Computed values

zinc-blende ZnS (F-43m) (-1% biaxial strain in the (001) plane) was studied in Stillinger-Weber (force field) (remark: without LO-TO splitting), where its highest optical phonon frequency at Γ equals 477 1/cm. Experiment gives unstrained ZnS (F-43m) a highest zone-centre phonon of 277 cm⁻¹ (Raman scattering at room temperature).
orthorhombic CsPbI2Br (Pmmm) (started as P21/m) was studied in PET-OMat-S+D3(BJ) (machine-learned potential), where its volume per atom equals 44.8 Å³ per atom. When CsPbI2Br (P21/m) is measured, the volume is 48.16 Å³/atom (295 K, diffraction).
monoclinic MgSc2GeO6 (P21/c) (at 10 GPa) was studied in r2SCAN, where its CBM effective mass equals 1.90 m0.
A two-dimensional crystal of GeGa2Te4 was studied in MACE-MPA-0 (machine-learned potential), where its minimum optical phonon frequency ω_min at the Γ point (imaginary modes negative) equals -49.96 1/cm.
Within PBEsol, rhombohedral WMo (R3) (-3.6% biaxial strain in the (10-10) plane) is found to have a DOS near E_F (about ±0.2 eV) of 0.541 states/eV per atom, an E_strain of 58.18 meV atom⁻¹ and an average in-plane stress (tensile positive) of -16.43 GPa.
Within PBEsol, tetragonal Mn3CuAs2 (P4mm) is found to have a volume per atom of 13.3 Å³ per atom.
monoclinic Ta6WGe7 (C2/m) was studied in PBEsol, where its volume per atom equals 17.2 Å³ per atom.
MgZnO2 (C2/m) (+1% uniaxial strain along [010]) was studied in r2SCAN+D3(BJ)-ATM, where its calculated bandgap equals 2.74 eV. Measurements on Mg0.5Zn0.5O (alloy) find a band gap of 4.5 eV (film, metastable solid solution).
Within PBE+D3(BJ), trigonal NbW3S7Se (P3m1) is found to have a heat of formation of -0.96 eV/atom.
orthorhombic ZrWMo2S8 (Pmm2) (+1% uniaxial strain along [100]) was studied in optB88-vdW (remark: doubtful: the average over energy may be far from the value at the Fermi level itself, and can even change the other way), where its DOS near E_F (about ±0.4 eV) equals 0.309 states/eV per atom.
tetragonal SnSi3 (P-4m2) (+2% biaxial strain in the (110) plane, other dimensions held) was studied in GFN1-xTB (tight binding), where its minimum optical phonon frequency ω_min at the Γ point (imaginary modes negative) equals 86.14 1/cm.
Within PBEsol, ZrO2 (P42/nmc) (-1% biaxial strain in the (001) plane) is found to have a calculated bandgap of 4.06 eV. Experiment gives unstrained ZrO2 (tetragonal, P42/nmc) a band gap of 5.8 eV.
Within r2SCAN, delta-WC (-1.5% biaxial strain in the (0001) plane) is found to have a calculated bandgap of 0.00 eV. In the lab, unstrained WC (P-6m2) shows a band gap of 0 eV (a metal, no gap).
In5P4Sb (I-4m2) was studied in PET-MAD-S 1.6+D3(BJ) (machine-learned potential), where its volume per atom equals 27.0 Å³ per atom.
Within r2SCAN, trigonal Hg4S3Se (P3m1) (on the lattice of Cd4S3Se) is found to have an average distance from each atom to its closest neighbor of 2.560 angstrom and a mean Hg-site bond distance (CN = 4) of 2.574 angstrom.
Cd2Zn6S6TeSe (Pm) was studied in Stillinger-Weber (force field), where its volume per atom equals 22.5 Å³ per atom.
Within Stillinger-Weber (force field), hexagonal diamond Si (P63/mmc) is found to have a Voigt–Reuss–Hill shear modulus of 47.96 GPa, an isotropic Young's modulus in the Voigt–Reuss–Hill (VRH) scheme of 124.3 GPa, a C11 of 168.6 GPa, a C12 of 71.89 GPa, a C13 of 63.82 GPa and a C33 of 176.7 GPa. When Si (Fd-3m) is measured, the shear modulus is 66.2 GPa and the Young's modulus is 169 GPa (along cantilever length).
Within PBEsol, tetragonal CrN (I4/mmm) (+2% uniaxial strain along [001], other dimensions held) is found to have a magnetization M of 0.00 μB per atom.
trigonal NbMo7N8 (P3m1) was studied in WC, where its calculated bandgap equals 0.00 eV.
cubic TiCo2Be (Fm-3m) was studied in PBEsol, where its volume per atom equals 10.5 Å³ per atom.
Within PBEsol, hexagonal Zr2InN (P63/mmc) is found to have a heat of formation of -1.24 eV/atom.
PbSnSTe (R3m) (at 1 GPa) was studied in PBE, where its volume per atom equals 29.3 Å³ per atom.
Within PBE+D3(BJ), tetragonal AuBS2 (I-42d) is found to have a calculated bandgap of 1.35 eV.
akimotoite (MgSiO3) was studied in PBE (remark: doubtful), where its directional harmonic mean hole mass ⟨1/m_h*⟩⁻¹ equals 2.474 m0.